DFT results

[r²SCAN] B2NP (R3m, rhombohedral), (11-20) facet, 7.2 Å thick: VBM depth below vacuum = 5.2 eV
[LDA] cadmium(II) sulfide (CdS), film with its surfaces parallel to the (11-20) planes, around 8 angstroms thick, outermost sulfur swapped out for selenium: VBM depth below vacuum = 6.2 eV
[PBE] tantalum(V) oxide (Ta2O5) (Pmmn, orthorhombic), (0 1 0) facet, 13.1 Å thick: VBM depth below vacuum = 5.6 eV
[PBEsol] Sc6Se3Te2S4, sheet (remark: doubtful): VBM depth below vacuum = 6.1 eV
[BLYP] germanous oxide (GeO), 2D slab: VBM depth below vacuum = 5.5 eV
[HSE06] BaMg2N2, (110) film, about 11 Å thick (on the ordered crystal's own axes), with Ca for the outermost Ba: VBM depth below vacuum = 3.8 eV
[PBE0@PBE] Sn2BiSb3Te8 (Pm, monoclinic), 2D slab, 2-layer stack: VBM depth below vacuum = 5.0 eV
[PBE] α-lithium metagallate, (11-20) facet, 4.3 Å thick: VBM depth below vacuum = 5.4 eV
[PW91] wurtzite cadmium(II) telluride, (10-10) facet, 16.2 Å thick: VBM depth below vacuum = 5.3 eV [measured: CdTe (F-43m): ionisation energy 5.8 eV]
[PBE+D3(BJ)] ZnSnN2 (Pca21), (100) surface, 11.8 Å film: VBM depth below vacuum = 5.1 eV
[LDA] 3R-WS2 (R3m), sheet, 3 layers (remark: doubtful): VBM depth below vacuum = 5.2 eV [measured: WS2 (R3m): ionisation energy 5.74 eV (film, 1 layer)]
[r²SCAN] HfSnS4 (P21, monoclinic), (1 0 0) facet, 18.6 Å thick: VBM depth below vacuum = 6.7 eV
[PBE] β-Sn3N4 (P63/m), (0001) surface, 6.9 Å film: VBM depth below vacuum = 5.8 eV [measured: Sn3N4 (Fd-3m): ionisation energy 5.9 eV (film)]
[PBE+D3(BJ)] ordered Ge0.5SiSn0.5C (P3m1, trigonal), (11-20) facet, 3.5 Å thick: VBM depth below vacuum = 4.8 eV
[r²SCAN] 2H-Si0.5Ge0.5, (11-20) facet, 5.9 Å slab, dangling bonds saturated with H: VBM depth below vacuum = 5.2 eV
[HSE03] TiSTe, neutral vacant Te site in a sheet, 36-atom simulation cell, biaxially strained in-plane by +3% (remark: doubtful): VBM depth below vacuum = 5.2 eV
[HSE06] rock salt lithium chloride, (1 1 0) facet, 7.2 Å thick: VBM depth below vacuum = 7.7 eV
[PBEsol] GaInO3 (R-3, rhombohedral), (10-11) facet, 8.6 Å thick: VBM depth below vacuum = 6.5 eV
[LDA] ordered PbS0.4Se0.6 (C2/m, monoclinic), (1 1 0) facet, 8.2 Å thick: VBM depth below vacuum = 4.8 eV
[LDA] Ga2AlAs2Sb (P3m1, trigonal), (11-20) facet, 8.2 Å thick: VBM depth below vacuum = 5.1 eV
[PBE+D3(BJ)] ordered Mg0.25Zn0.75O (P3m1, trigonal), (11-20) facet, 6.5 Å thick: VBM depth below vacuum = 5.6 eV
[r2SCAN+D3(BJ)] rock salt rubidium chloride (Fm-3m, cubic), (0 0 1) facet, 13.1 Å thick: VBM depth below vacuum = 6.3 eV
[PBE] GaAl2N3 (P3m1), (11-20) surface, 9.4 Å film: VBM depth below vacuum = 5.7 eV
[LDA] rutile-type silicon(IV) oxide, (1 1 0) facet, 5.9 Å thick: VBM depth below vacuum = 8.4 eV [measured: SiO2 (amorphous): ionisation energy 9.4 eV]